First-principles data

(11-20)-oriented Hg2ZnTe3 surface (space group P3m1), 4.5-Å-thick slab by PBEsol => ionization potential (IP) 5.1 eV
Cd4GeSe6 (space group Cc) by HSE06 => calculated largest gap near EF 1.694 eV, calculated occupied-unoccupied gap 1.694 eV [measured: band gap 1.77 eV (single crystal, direct, photocurrent quantum yield spectra)]
LuCo3 (space group C2/m) by PBEsol => electronic density of states near the Fermi level (within about 0.4 eV) 1.295 states/eV per atom, degree of spin polarisation around EF -55.89 %, maximum local spin moment 1.463 μ_B
NaCN4H3O (space group Pmma) by r2SCAN => electron band mass 2.28 mₑ
KLiS (space group P63/mmc) by r2SCAN+D3(BJ)-ATM => heat of formation -1.4 eV per atom
(100)-oriented Eu2CN2Cl2 surface (space group C2/m), 4.7-Å-thick slab by HSE06 => electron affinity 1.5 eV
CaIrO3-type MgGeO3 by DD-r2SCANH => calculated largest gap near EF 6.288 eV, calculated occupied-unoccupied gap 6.288 eV [measured: MgGeO3 (Pbca): optical gap 5.68 eV (polycrystal, 295 K, diffuse reflectance)]
CuAl2AsSe2 (space group F222) by r2SCAN => electron band mass 0.21 mₑ
(110)-oriented Ba2IrAuGe surface (space group P4/nmm), 4.3-Å-thick slab by r2SCAN (remark: doubtful: it includes the strain energy of another functional's geometry) => E_surf 0.7 J m⁻²
Sc4PdNi2Zn (space group R-3m), (10-10) surface, 3.9 Å film by PBEsol => electron work function 3.1 eV
Ca6RuO8 (space group Fm-3m), Fe_Ru, 1 out of 4 by r2SCAN => unit-cell parameter a 9.430 Å, avg. dopant–NN distance (6 neighbors) 2.099 Å, volume change per atom 0.141 %
SrTi2Nb2O6 (space group Cmmm), Cl_O (3-fold site), 1 out of 18 by PBEsol => unit-cell parameter a 5.804 Å, lattice parameter b 5.808 Å, cell parameter along the c axis 8.114 Å, avg. dopant–NN distance (3 neighbors) 2.480 Å, volume change per atom 3.446 %
(110)-oriented ordered Zr0.8Ti0.2N surface (space group I4/m), 5.0-Å-thick slab by HSE03 => electron work function 2.5 eV
Ge7Si5 (space group Pm), neutral V_Ge (site 1 of 7), periodic cell with 24 atoms by PBEsol => calculated occupied-unoccupied gap 0.000 eV
(100)-oriented ZrNb2N surface (space group P4/nmm), 9.8-Å-thick slab by HSE06 => calculated energy gap 0.0 eV
Ge5Si (space group R32), neutral Si vacancy, 48-atom cell by r2SCAN => average outward relaxation of the first-neighbor shell around the defect -0.286 Å, largest displacement of a host atom 0.320 Å